DFT results

Compound	Space group	Theory	Result	observed
lorándite TlAsS2	-	LDA	lattice constant a 5.906 Å; lattice constant b 11.095 Å; lattice constant c 11.818 Å; cell angle β 104.38 degrees	-
A15 Cr3Ga	-	PBE	lattice constant a 4.594 Å	a = 4.64 Å (Cr3Si type)
monoclinic phosphorus pentaselenide (P2Se5)	P2_1/c	revPBE+D3	volume 23.4 Å³/atom	volume = 26.97 Å³/atom (295 K, diffraction)
LaCuOTe	P4/nmm	r2SCAN	lattice constant a 4.177 Å; lattice constant c 9.367 Å	a = 4.178 Å (single crystal, 153 K, single-crystal X-ray diffraction)
WAl4	Cm	rVV10	formation energy -0.13 eV/atom	-
zinc-blende cadmium selenide	-	BLYP	volume 31.5 Å³/atom	CdSe (P63mc): volume = 28.05 Å³/atom (diffraction)
kagome metal CsTi3Bi5	-	LDA	formation energy -0.36 eV/atom	-
rock-salt potassium chloride	-	PBE0	static dielectric constant 5.2	static permittivity = 4.68 (face-centered cubic, at 1 MHz)